Calculated properties

| compound | space group | case | theory | remark | result | lab value |
|---|---|---|---|---|---|---|
| WIrO4 | P-421m | - | GGA-PBE | - | a 4.639 angstrom; cell length c 6.344 angstrom; density 10.70 g cm⁻³; ⟨dNN⟩ 1.966 angstrom | - |
| ordered Ga₀.₃₇₅Al₀.₆₂₅As | P3m1 | biaxial ε∥ = -2.4%, (11-20) plane | r2SCAN meta-GGA | - | average volume per atom 22 Å³ per atom | - |
| InGa₂Bi₃ | I-4m2 | biaxial ε∥ = +3%, (001) plane | PET-OMAD-S (machine-learned potential) | - | average volume per atom 34 Å³ per atom | - |
| Pb3LaTa3O12 | R3m | +2% uniaxial strain along [0001] | GGA-PBEsol | - | hole eff. mass (directional harmonic avg.) 0.858 mₑ; strain-induced change in total energy 2.494 meV atom⁻¹; uniaxial stress σ (positive in tension) 3.149 GPa | - |
| C16 Zr2Ni | I4/mcm | +1.6% biaxial strain in the (001) plane | GGA-PBE | - | a 6.606 angstrom; cell length c 5.149 angstrom; density 7.128 g cm⁻³; ⟨dNN⟩ 2.718 angstrom; minimum first-shell distance around Ni 2.575 angstrom; distance from nickel to the furthest atom in its first coordination sphere 2.790 angstrom | unstrained Zr2Ni (I4/mcm): density = 7.234 g/cm³ (single crystal, 293 K); unstrained Zr2Ni (I4/mcm): a = 6.509, c = 5.259 Å (303 K, powder XRD) |
| Al₃NP₂ | C222 | uniaxially strained by +1% along [100] | GGA-PBEsol | - | strain-induced change in total energy 0.557 meV atom⁻¹; uniaxial stress σ (positive in tension) 1.125 GPa | - |
| AgAlO₂ | R3m | - | GGA-PBE | - | a 2.897 angstrom; cell length c 18.39 angstrom; density 6.217 g cm⁻³; ⟨dNN⟩ 1.996 angstrom; minimum first-shell distance around Al 1.921 angstrom; distance from aluminum to the furthest atom in its first coordination sphere 1.956 angstrom | - |
| ScNbO₄ | Cmmm | biaxial ε∥ = +1.2%, (010) plane | GGA-PBE | - | distance from niobium to the furthest atom in its first coordination sphere 2.034 angstrom; lattice strain perpendicular to the (010) planes -0.572 % | - |
| ordered W₀.₅Mo₀.₅N | Pmm2 | - | PET-MAD-S 1.6 (machine-learned potential) | without LO-TO splitting | ω_max(Γ) 577 1/cm | - |
| HfZr | P-6m2 | +1% biaxial strain in the (0001) plane | GGA-PBE | - | average volume per atom 23 Å³ per atom | - |
| LaNi₂Ge₂ | I4/mmm | - | vdW-DF-cx | - | average volume per atom 17 Å³ per atom | - |
| VNb₂GeSi₅ | I4mm | - | PET-OMat-S (machine-learned potential) | without LO-TO splitting | ω_max(Γ) 333 1/cm | - |